According to DFT (r2SCAN), Mn2Be17 in No. 12 has a net spin moment of 0.28 μB per atom.

According to DFT-PBEsol, Cs3CoS3 in No. 12 has a maximum local magnetic moment of 1.87 Bohr magnetons, a saturation magnetisation μ_0M_s of 0.00 T, a magnitude of the spin polarization at the Fermi level of 0.0 % and an E(lowest non-FM order) − E(FM) of -41 meV per magnetic atom.

According to r2SCAN+rVV10, zinc hydroxide in No. 8 has an atomic volume of 7.8 Å3/atom. As measured, Zn(OH)2 (P212121) has a volume of 10.65 Å³/atom (5 K, diffraction).

At the r2SCAN with spin-orbit coupling level, LaAsTe in Pnma shows a r2SCAN spin splitting at the valence band maximum of 0.000 meV, a Rashba spin-orbit coupling strength at the top of the valence band in r2SCAN of 0.00 eV Å, a CB-edge spin splitting Δ_c from r2SCAN of 0.000 meV, a r²SCAN conduction-band-edge Rashba constant of 0.00 eV Å and a valley splitting Δ_v of the valence band edge at the r²SCAN level of 0.000 meV.

At the DFT-PBE level, Hf4OsCu3 in No. 229 shows an E_f of -0.26 eV/atom.

At the r2SCANh level, MgBe2H6 in No. 12 shows an atomic volume of 9.8 Å3/atom.

According to r2SCAN+rVV10, Pb3Eu2Te5 in No. 139 has a theoretical density of 7.53 g/cm³, an energy above the convex hull of competing phases of 9 meV per atom, a crystal binding energy relative to isolated atoms of 3.74 eV/atom and a density of states at the Fermi energy of 0.05 per eV per atom.

According to DFT (r2SCAN), Hg2Co3O7 in No. 8 has a maximum local magnetic moment of 0.26 Bohr magnetons, a saturation magnetisation μ_0M_s of 0.06 T, a magnitude of the spin polarization at the Fermi level of 100 % and an E(lowest non-FM order) − E(FM) of 12 meV per magnetic atom.

According to DFT-PBEsol, PbNbS3 in No. 7 has an atomic volume of 22.0 Å3/atom.

At the r2SCAN with spin-orbit coupling level, Cs4Pb5 in No. 79 shows a valley splitting Δ_v of the valence band edge at the r²SCAN level of 342 meV.

At the r2SCAN+rVV10 level, Bi2CuO2I3 in No. 20 shows a net spin moment of 0.00 μB per atom.

At the DFT (r2SCAN) level, LuHfTaO6 in P-6 shows an E_f of -3.46 eV/atom.

According to r2SCAN+U, lithium manganese silicate in No. 6 has a theoretical density of 3.13 g/cm³ and an energy above the convex hull of competing phases of 24 meV per atom.

At the DFT (r2SCAN) level, HoNiSi in No. 62 shows an atomic volume of 16.6 Å3/atom.

At the r2SCAN+rVV10 level, KNbSe2 in No. 194 shows a theoretical density of 5.33 g/cm³, an energy above the convex hull of competing phases of 7 meV per atom and a crystal binding energy relative to isolated atoms of 4.47 eV/atom.

At the r2SCAN+U level, NaCr(SO4)2 in No. 12 shows a theoretical density of 3.07 g/cm³.

According to DFT-PBE, KSiF5 in No. 194 has an E_f of -3.12 eV/atom.

According to hybrid DFT (HSE06), LiFeP in No. 129 has a computed band-gap energy of 0.41 eV.

At the hybrid DFT (HSE06) level, Cs2AgCl4 in No. 65 shows an atomic volume of 34.1 Å3/atom.

At the DFT (r2SCAN) level, U2Si in No. 63 shows a net spin moment of 0.04 μB per atom.

At the hybrid DFT (HSE06) level, La2MgSb4 in P-4m2 shows a computed band-gap energy of 0.00 eV.

At the hybrid DFT (HSE06) level, cubic zirconium oxysulfide shows a computed E_g^dir of 4.24 eV.

According to r2SCAN, by a search for non-collinear orders, TlMn2ScSe4 in P-3m1 has a net magnetic moment (non-collinear calculation) of 0.00 μB per formula unit.

According to DFT (r2SCAN), Li3Ni2RuO6 in C2/m (remark: the magnetic order is undecided) has a maximum local magnetic moment of 1.54 Bohr magnetons, a saturation magnetisation μ_0M_s of 0.00 T and an E(lowest non-FM order) − E(FM) of -39 meV per magnetic atom.